DFT results

Q: What does PET-OMat-S (machine-learned potential) give for ordered MnSi₀.₅Ge₀.₅(100) (space group P2₁) (4.6 Å film)?
A: The surface energy per unit area is 1.4 J/m2.

Q: What does rSCAN give for PtZrSi(110) (space group F4̄3m) (6.5 Å film) (remark: doubtful: it includes the strain energy of another functional's geometry)?
A: The surface energy per unit area is 2.1 J/m2.

Task: estimate the PBE+D3(BJ) result for a free-standing 2D crystal of silicon disulfide (SiS₂) (space group P4₂/nmc) (2 layers).
Answer: EA 3.9 eV

Task: estimate the DFT (PBE) result for the (10-10) surface of ZnNiTe2 (space group P-3m1) (7.3 Å film).
Answer: density of states within about 0.2 eV of the Fermi energy 0.477 states/eV per atom

Q: What does DFT (PBEsol) give for a neutral Sc vacancy (VSc) in orthorhombic lanthanum scandate (space group Pnma) (40-atom cell)?
A: The total spin magnetic moment of the cell is 3 μ_B and the maximum site-projected spin moment is 0.266 μ_B.

Q: What does PET-OMAD-S (machine-learned potential) give for Hf₃CN₂ (space group P3̄m1)?
A: The atomic volume is 12 Å³/atom.

Task: estimate the DFT (PBE) result for normal spinel magnesium orthostannate.
Answer: compression modulus 135 GPa

Task: estimate the DFT (PBE) result for a free-standing 2D crystal of Bi₆Te₆SeS₂.
Answer: enthalpy of formation -0.3 eV/atom

Task: estimate the DFT (PBEsol) result for a (110) slab of orthorhombic tridymite (silica) (space group C222₁) (4.4 Å film).
Answer: calculated band gap Eg 5.5 eV
In the lab, bulk SiO2 (amorphous, fused silica) shows a band gap of 9.0 eV (298 K).

Task: estimate the vdW-DF-cx result for a free-standing 2D crystal of bismuth telluride (Bi₂Te₃) (space group R3̄m) (3 layers).
Answer: calculated band gap Eg 0.5 eV
Measurements on Bi2Te3 (R-3m) find a band gap of 0.5 eV (film, 1 layer, In situ ARPES).

Q: What does DFT (PBEsol) give for ordered Sn₀.₂₅Si₀.₇₅(112̄0) (space group P3m1) (8.1 Å film, hydrogen-capped)?
A: The EA is 3.3 eV.

Q: What does rSCAN give for a slab cut parallel to the (001) plane of RuTiGe (about 12 Å thick (on the ordered crystal's own axes), with W for the outermost Ti)?
A: The vacuum work function is 4.2 eV.

Task: estimate the DFT (r2SCAN) result for the (100) surface of TiNiSi2 (space group Pmn21) (5.7 Å film).
Answer: vacuum work function 4.5 eV

Task: estimate the DFT (PBEsol) result for Al3GaN4 (space group P63mc).
Answer: atomic volume 11 Å³/atom

Q: What does HSEsol give for a neutral As antisite on the In site (AsIn) in CuPt-ordered In₀.₅Ga₀.₅As (28-atom cell)?
A: The calculated largest spacing between adjacent energy levels near the Fermi level is 0.207 eV and the calculated gap between the highest occupied and lowest unoccupied levels is 0.207 eV.
When In0.5Ga0.5As (alloy, F-43m) is measured, the band gap is 0.72 eV (polycrystal, 300 K, direct, n = 5e16 to 2.5e18 cm-3, photoconductivity).

Task: estimate the DFT (PBEsol) result for CsCl-type HgLa(110) (space group Pm3̄m) (13.8 Å film).
Answer: vacuum work function 2.3 eV